DFT results

Cd₂OS [P3m1] (pressurized to 1.5 GPa) was studied in SevenNet-l3i5 (machine-learned potential) (remark: without LO-TO splitting), where its highest-frequency Γ mode without LO–TO splitting equals 383 cm^-1.

As measured, GdKTe2 (R-3m) has a = 4.497, c = 24.433 Å (diffraction). GdKTe₂ [R3̄m] was studied in DFT-PBEsol, where its lattice constant a equals 4.462 Å, its c-axis length equals 24.27 Å, its ρ equals 5.376 g cm⁻³, its average nearest-neighbor distance equals 3.188 Å, its minimum first-shell distance around Te equals 3.092 Å and its distance from Te to its farthest first-shell neighbor equals 3.477 Å.

Within optB86b-vdW, C₄TiV₃ [Cmmm] is found to have a volume of 9 A^3/atom.

Ge₂P₂Te₅ [P3̄m1] was studied in r²SCAN+rVV10 (remark: without LO-TO splitting), where its highest-frequency Γ mode without LO–TO splitting equals 272 cm^-1.